DFT results

Compound	Space group	Case	observed	Method	Remark	Highest Γ-point phonon frequency [cm⁻¹]
B2 CoFe	Pm3̄m	-	-	PET-OMat-S (machine-learned potential)	without LO-TO splitting	239
BaAl₂ZrO₆	I4̄2m	-	-	rigid-ion Morse (force field)	without LO-TO splitting	828
GeSi₂	P3̄m1	(0001) in-plane biaxial strain of +2.4%	-	DFT (PBEsol)	without LO-TO splitting	481
NaPb	P4/mmm	-	-	DFT (PBEsol)	without LO-TO splitting	160
trigonal Se	-	-2.25% strain applied along the [112̄0] axis	unstrained Se (trigonal, P3121): highest zone-centre phonon = 237 cm⁻¹ (A1 Raman)	r²SCAN+rVV10	doubtful: it relaxed to a cell whose proportions differ from the given one's by over 8%; without LO-TO splitting	229
GeBiSbTe₄	R3m	-	-	rVV10	without LO-TO splitting	162
LaTiAl4	P6/mmm	+1.5% uniaxial strain along [11-20]	-	DFT (PBEsol)	without LO-TO splitting	370
TiTa₃O₈	P4/mmm	-	-	MACE-MPA-0 (machine-learned potential)	without LO-TO splitting	585
Cs₂AgYCl₆	Fm3̄m	(001) in-plane biaxial strain of +1%	-	DFT (PBEsol)	without LO-TO splitting	291
Rb₃Cl₂I	P6̄m2	-	-	DFT-LDA	without LO-TO splitting	165
LiAlSe₂	R3m	-	-	PBE+D3(BJ)	without LO-TO splitting	467
InGaPSb	Pmm2	-	-	DFT (PBEsol)	without LO-TO splitting	300
Mn3Co2NiSi6	Cmmm	-	-	MACE-MPA-0 (machine-learned potential)	without LO-TO splitting	408
Pb2SnHfO6	P4mm	-	-	SevenNet-l3i5 (machine-learned potential)	without LO-TO splitting	733
Mg₂HgS₂Se	Cm	using the Cd₂HgS₂Se cell parameters	-	DFT (r2SCAN)	without LO-TO splitting	308
SrZrN₂	R3̄m	(0001) in-plane biaxial strain of -2.4%	-	DFT-LDA	without LO-TO splitting	629
rock-salt TlBr	-	-1.2% strain applied along the [001] axis	unstrained TlBr (Pm-3m): zone-centre TO phonon = 43 cm⁻¹ (table mostly at 300 K)	DFT (PBEsol)	without LO-TO splitting	67
HgBr₂	P4₂/nmc	-	-	PET-MAD-S 1.6+D3(BJ) (machine-learned potential)	without LO-TO splitting	161
hexagonal NiSe	P63/mmc	at 3 GPa	-	DFT (PBEsol)	without LO-TO splitting	246
BN	F4̄3m	biaxially strained by +3% in the (111) plane, cell otherwise fixed	unstrained BN (zinc blende (cubic), F-43m): highest zone-centre phonon = 1056 cm⁻¹ (Raman scattering)	DFT (PBEsol)	without LO-TO splitting	1029
ordered AlSe₀.₅S₀.₅	-	2D sheet, +1% in-plane biaxial strain	-	DFT-LDA	without LO-TO splitting	479
W₂Mo₂S₇Se	Pm	-	-	PET-OMAD-S+D3(BJ) (machine-learned potential)	without LO-TO splitting	453
B₄N₃P	Imm2	-	-	PET-OMat-S+D3(BJ) (machine-learned potential)	without LO-TO splitting	1490
Ti₂GeO₆	C222	-	-	DFT (PBE)	without LO-TO splitting	968